According to DFT-PBEsol, ordered WTe₁.₅Se₀.₅ (No. 160) (compare: mixture) has a volume in PBEsol of 24.14 Å³ per atom and a formation energy in PBEsol of -0.202 eV per atom.

At the DFT-r2SCAN level, Mg₅Ni₃Zn₂ (No. 63) shows a formation energy of -0.09 eV/atom.

According to r2SCAN+U+rVV10, CsFeCl₄ (No. 63) has a density of 3.07 g/cm³. Measurements on CsFeCl4 (BaSO4 type, Pnma) find a density of 2.74 g/cm³ (single crystal).

According to DFT-r2SCAN, RbCo₂In₉ (No. 191) has a formation energy of -0.11 eV/atom.

At the DFT-r2SCAN level, VWB2 (Amm2) shows a formation energy of -0.70 eV/atom.

According to r2SCAN+U, Li₂La₂Ti₃O₁₀ (No. 139) has a formation energy of -3.37 eV/atom.

At the DFT-r2SCAN level, CrWMoO₆ (No. 149) shows a magnetic moment of 0.00 μB/atom.

According to r2SCAN+rVV10, Cs₃Y₂PdSb₃ (No. 59) has a volume of 37.0 Å³/atom.

At the DFT-r2SCAN level, Ti₂MoIn (No. 225) shows a volume of 17.1 Å³/atom.

At the r2SCAN+rVV10 level, AcBiFe₂O₆ (No. 8) shows a magnetic moment of 0.00 μB/atom.

At the DFT-r2SCAN level, NaAgPO₄ (No. 49) shows a largest atomic moment of 0.37 μB, a magnetisation of 0.00 T and a lead of parallel spins over the best other order of -58 meV per magnetic atom.

According to r2SCAN+D4, H₂S₃Cl₃F₃ (No. 1) (no spin) has a theoretical least direct gap of 2.21 eV.

At the DFT-r2SCAN level, Mn₆Pt₉Ga₄ (No. 115) shows a formation energy of -0.68 eV/atom.

At the DFT-r2SCAN level, NaVH₄ (No. 174) shows a magnetic moment of 0.00 μB/atom.

At the DFT-HSE06 level, RbHgF₃ (No. 194) shows a theoretical least direct gap of 3.96 eV.

At the DFT-PBE level, Cr₂S₃ (No. 70) shows a volume of 17.5 Å³/atom.

According to DD-r2SCANH with spin-orbit coupling, tetragonal TlReO₄ has a theoretical band gap of 5.06 eV.

At the DFT-r2SCAN level, Ca2SiO4 (P-3m1) shows a formation energy of -3.20 eV/atom. As measured, Ca2SiO4 (β (larnite), P21/c) has a formation enthalpy of -2255 kJ/mol (298.15 K).

According to r2SCAN+rVV10, CsMn₄AsTe₃ (No. 12) has a density of 4.54 g/cm³ and a cohesive energy of 3.48 eV/atom.

According to r2SCAN+D4, YMoN₂I₂ (No. 11) has a formation energy of -1.04 eV/atom.

At the DFT-r2SCAN level, Ti₆InPb (No. 166) shows a density of 6.85 g/cm³, a cohesive energy of 4.26 eV/atom and a states at Fermi level of 0.69 per eV per atom.

According to DFT-HSE06, ZnAl₃TiN₅ (No. 186) has a theoretical band gap of 2.23 eV.

At the r2SCAN+rVV10 level, RbZnSb (No. 194) shows a density of 4.59 g/cm³ and a cohesive energy of 2.26 eV/atom.

According to DFT-HSE06, KSbO₂ (No. 15) has a theoretical band gap of 2.93 eV.

At the DD-r2SCANH with spin-orbit coupling level, AcAlF₆ (No. 166) shows an excess of the least direct gap over the band gap by DD-r2SCANH of 0.00 eV.

At the DFT-r2SCAN level, PtB (No. 194) shows a volume of 11.0 Å³/atom. In experiments on it, the volume is 9.91 Å³/atom (diffraction).

According to DFT-PBE, Li5BO4 (Pmmn) has a magnetic moment of 0.00 μB/atom.

According to DFT-r2SCAN, Ta₂Fe₃P (No. 194) has a theoretical band gap of 0.00 eV.

At the DFT-r2SCAN level, Fe11Co3Ir2 (P4/mmm) shows a density of 10.08 g/cm³, an energy above competing phases of 11 meV/atom, a cohesive energy of 5.15 eV/atom and a states at Fermi level of 0.39 per eV per atom.

At the DFT-r2SCAN level, Ca₂AsI (No. 166) (no spin) shows a bulk modulus of 34 GPa.

According to DFT-PBE, MgNiO2 (P4/mmm) has a volume of 9.4 Å³/atom.

At the DFT-r2SCAN level, Cs₃TbS₃ (No. 12) shows a formation energy of -1.72 eV/atom.